Pb2HfZrO6 [No. 123] was studied in DFT (LDA) (remark: doubtful), where its mean electron mass equals 0.27 m_e. calcite-type nickel carbonate (no spin) was studied in WC, where its volume equals 8.6 Å³/atom. In experiments on NiCO3 (R-3c), the volume is 9.05 Å³/atom (diffraction). TiAgAl2 [No. 123] (at 1.5 GPa) was studied in DFT (PBE), where its change in volume equals -1.333 %. InScN2 [No. 33] (+2.4% uniaxial strain along [100]) was studied in PET-OMAD-S (machine-learned potential), where its energy relative to the unstrained cell equals 3.119 meV/atom and its uniaxial stress, positive in tension equals 2.794 GPa. chalcopyrite silver aluminum telluride (-0.8% biaxial strain in the (001) plane) was studied in PET-OMat-S (machine-learned potential), where its energy relative to the unstrained cell equals 0.597 meV/atom and its mean in-plane stress, positive in tension equals -0.381 GPa. CdHgSnSe4 [No. 82] was studied in DFT (PBE), where its hole mass (harmonic mean over directions) equals 0.187 m_e. In2AlAsSb2 [No. 44] was studied in DFT (PBE), where its volume equals 31.7 Å³/atom. BaPbTi2O6 [No. 25] (+4.5% shear strain between [001] and [010]) was studied in DFT (PBEsol), where its energy relative to the unstrained cell equals 6.689 meV/atom and its shear stress equals 3.825 GPa. β-Nb2N [P-31m] was studied in DFT (PBEsol), where its density of states within about 0.2 eV of the Fermi level equals 0.387 states/eV per atom. Within DFT (PBEsol), Ag4AsCl [No. 166] is found to have a density of 7.843 g/cm³, a mean distance to the nearest neighbour of 2.654 Å, a lattice constant a of 4.628 Å, a lattice constant c of 18.56 Å and a mean distance from the Cl site to its 2 nearest neighbours of 2.719 Å. Within PBE+rVV10L, epsilon-nickel nitride (+2% biaxial strain in the (0001) plane, other dimensions held) is found to have a density of states within about 0.2 eV of the Fermi level of 0.617 states/eV per atom, an energy relative to the unstrained cell of 10.37 meV/atom and a mean in-plane stress, positive in tension of 8.070 GPa. AgWO3 [No. 221] was studied in r²SCAN+D3(BJ), where its volume equals 11.8 Å³/atom. Within DFT (LDA), molybdenum dioxide (MoO2) [No. 225] is found to have a computed band gap of 0.00 eV. Within DFT (PBE), HfZrSi2O8 [No. 89] is found to have an energy of formation of -3.03 eV/atom. PbSn [No. 166] (started as CuPt type) was studied in DFT (r2SCAN), where its density equals 9.200 g/cm³, its mean distance to the nearest neighbour equals 3.443 Å, its lattice constant a equals 3.443 Å, its lattice constant c equals 17.19 Å and its shortest distance from Pb to another atom equals 3.443 Å. Within optB88-vdW, TiSeTe [No. 187] is found to have a volume of 25.8 Å³/atom. Within DFT (PBEsol), Na2CaZnF6 [No. 123] is found to have a density of 2.960 g/cm³, a mean distance to the nearest neighbour of 2.186 Å, a lattice constant a of 4.240 Å, a lattice constant c of 8.281 Å and a mean distance from the Na site to its 12 nearest neighbours of 2.981 Å. Within revPBE, Pt4GeSi [P-6m2] (at 6 GPa) is found to have a density of states within about 0.2 eV of the Fermi level of 0.477 states/eV per atom. Within DFT (PBEsol), Ti2Si3C5 [R3m] (+2.4% biaxial strain in the (0001) plane) is found to have a mean electron mass of 0.72 m_e. Within GFN1-xTB (tight binding), Ga4Al4P7As [P3m1] (+1% uniaxial strain along [0001]) is found to have a volume of 22.2 Å³/atom. Within DFT (PBEsol), MgBi2TiO6 [No. 148] (+1.5% biaxial strain in the (0001) plane, other dimensions held) (remark: doubtful) is found to have a longest distance from Bi to its first shell of neighbours of 2.404 Å. beta-quartz silica (-2% biaxial strain in the (0001) plane) was studied in PET-OMAD-S (machine-learned potential), where its energy relative to the unstrained cell equals 4.667 meV/atom and its mean in-plane stress, positive in tension equals -2.684 GPa. Within DFT (PBEsol), ZrVN2 [P-3m1] (remark: without LO-TO splitting) is found to have a top optical phonon of 575 cm-1. TaPtTe4 [No. 10] was studied in DFT (PBE) (remark: doubtful: it includes the strain energy of another functional's geometry), where its energy of formation equals -0.20 eV/atom. Fe4Ni8As5 [C2/m] was studied in DFT (PBE), where its largest spin moment on one atom equals 2.290 μB. Within HSEsol, Ge3Si7 [No. 160] is found to have a computed smallest direct gap of 1.663 eV. Ga3AlAs4 [No. 160] (-1% uniaxial strain along [1-100]) was studied in DFT (PBEsol), where its volume equals 22.6 Å³/atom. hexagonal lithium peroxide (+1% uniaxial strain along [11-20], other dimensions held) was studied in DFT (r2SCAN) (remark: doubtful), where its hole mass (harmonic mean over directions) equals 2.754 m_e. Within r²SCAN+rVV10, cadmium metasilicate (CdSiO3) [No. 148] (at 2 GPa) is found to have a volume of 10.2 Å³/atom. When CdSiO3 (P21/c) at ambient pressure is measured, the volume is 12.62 Å³/atom (293 K, diffraction). Within revPBE+D3(BJ), Sr2BN2Br [No. 166] (-3% biaxial strain in the (0001) plane) (remark: doubtful) is found to have a hole mass (harmonic mean over directions) of 3.211 m_e. LiBGeO4 [No. 82] (+1.2% biaxial strain in the (001) plane) was studied in SevenNet-0 (machine-learned potential), where its volume equals 10.5 Å³/atom. When unstrained LiBGeO4 (I-4) is measured, the volume is 9.99 Å³/atom (diffraction). ErFe2Co2B [Cmm2] was studied in DFT (PBE), where its volume equals 12.5 Å³/atom.